Simulation summary

| Compound | Space group | Theory | Result | expt. |
|---|---|---|---|---|
| NaLiSe | Pnma | r²SCAN+rVV10 | bulk modulus 35 GPa | - |
| spinel Ga₂ZnO₄ | #227 | r²SCAN0, of the electrons alone, at long wavelengths | birefringence 0.000; refractive index 1.863 | refractive index = 1.91 (spectroscopic ellipsometry) |
| Sc2In3Al | Cmmm | r2SCAN | shear modulus 47 GPa; Young's modulus 115 GPa | - |
| Nb₅Te₂ | #139 | r²SCAN, from the optical spectrum | plasma energy of the free electrons 3.94 eV | - |